Computed values

Within HISS, cubic CuGeSb (P2_13) is found to have an average volume per atom of 19.5 Å³ per atom.
rhombohedral C2Sc3 (R-3m) was studied in PBEsol, where its average volume per atom equals 16.3 Å³ per atom.
Within LDA, orthorhombic F2HNa (Pnnm) is found to have an average volume per atom of 10.3 Å³ per atom. Experimentally, F2HNa (R-3m) has a volume of 11.98 Å³/atom (diffraction).
rhombohedral AsO6SbSc2 (R3m) (-0.8% biaxial strain in the (10-10) plane) was studied in r2SCAN-L, where its average volume per atom equals 14.6 Å³ per atom.
Within PET-MAD-S 1.6 (machine-learned potential), rhombohedral CaPt3SrZn (R3m) is found to have an average volume per atom of 19.3 Å³ per atom.
Within MACE-MPA-0 (machine-learned potential), hexagonal Al3Hf2MnTi (P6mm) (+2% uniaxial strain along [11-20]) is found to have an average volume per atom of 17.3 Å³ per atom.
Within HSEsol, monoclinic Au2SbSe (Cm) is found to have an average volume per atom of 21.1 Å³ per atom.
monoclinic AgAuTa10 (C2/m) was studied in HSE06, where its average volume per atom equals 17.9 Å³ per atom.
Within PET-OMAD-S (machine-learned potential), monoclinic C4GePb5 (Cm) is found to have an average volume per atom of 20.4 Å³ per atom.
LaPtCuGa (R3m) was studied in r2SCAN, where its average volume per atom equals 20.4 Å³ per atom.
Within HSE06, trigonal Ag2Rh3Sb (P-3m1) is found to have an average volume per atom of 15.7 Å³ per atom.
orthorhombic Ca2IrO3 (Immm) was studied in SevenNet-0 (machine-learned potential), where its average volume per atom equals 13.7 Å³ per atom.
hexagonal CNb2Zn (P6_3/mmc) was studied in PET-OMAD-S (machine-learned potential), where its average volume per atom equals 14.2 Å³ per atom.
Within TM, tetragonal InNaS2 (I-42d) (remark: doubtful: it relaxed to a cell whose proportions differ from the given one's by over 8%) is found to have an average volume per atom of 25.1 Å³ per atom. In experiments on InNaS2 (R-3m), the volume is 20.76 Å³/atom (diffraction).
zinc-blende AlAs (F-43m) was studied in LDA, where its average volume per atom equals 22.5 Å³ per atom. Experimentally, it has a volume of 22.67 Å³/atom (diffraction).
trigonal AlGaInN3 (P3m1) was studied in PBEsol, where its average volume per atom equals 12.4 Å³ per atom.
AlB2-type BaGa2 was studied in vdW-DF2, where its average volume per atom equals 32.6 Å³ per atom.
Within SevenNet-0+D3(BJ) (machine-learned potential), NaAuO2 (C2/m) is found to have an average volume per atom of 13.3 Å³ per atom.
FrGaO2 (I-42d) was studied in AM05, where its average volume per atom equals 18.4 Å³ per atom.
Within PBEsol, Mg2SeTe (R-3m) (-0.5% uniaxial strain along [1-100]) is found to have an average volume per atom of 22.9 Å³ per atom.
cubic Mo6NiRh (Pm-3) was studied in rev-vdW-DF2, where its average volume per atom equals 14.8 Å³ per atom.
Within PET-OMat-S (machine-learned potential), orthorhombic CSi3 (Pmn2_1) (-1.5% biaxial strain in the (100) plane) is found to have an average volume per atom of 14.6 Å³ per atom.
Within HSE06, orthorhombic SeTi3 (Cmcm) is found to have an average volume per atom of 16.0 Å³ per atom.
Within PET-OMat-S (machine-learned potential), Ti6O (P-31m) (+1.2% uniaxial strain along [0001]) is found to have an average volume per atom of 15.5 Å³ per atom. As measured, unstrained Ti6O (P-31m) has a volume of 15.43 Å³/atom (diffraction).
GaAlB2N4 (Amm2) was studied in PBEsol, where its average volume per atom equals 8.2 Å³ per atom.
TiNb2Mo5 (I4/mmm) was studied in PBEsol, where its average volume per atom equals 15.8 Å³ per atom.
tetragonal AlLaMgMn2 (I-4m2) was studied in PBEsol, where its average volume per atom equals 18.8 Å³ per atom.
triclinic HfS5TeTiZr (P1) was studied in r2SCAN+D3(BJ), where its average volume per atom equals 23.3 Å³ per atom.
Within PBEsol, hexagonal BaNiO3 (P6_3mc) is found to have an average volume per atom of 12.9 Å³ per atom. Measurements on BaNiO3 (P63mc) find a volume of 13.20 Å³/atom (diffraction).
tetragonal As2NaRbZn2 (P4mm) was studied in HSE06, where its average volume per atom equals 25.0 Å³ per atom.
Within PET-OMat-S (machine-learned potential), rock salt AlN (-1.2% biaxial strain in the (001) plane) is found to have an average volume per atom of 8.3 Å³ per atom. Experiment gives unstrained AlN (P63mc) a volume of 10.43 Å³/atom (diffraction).
Within r2SCAN, half-Heusler BiCoHf (F-43m) is found to have an average volume per atom of 19.3 Å³ per atom.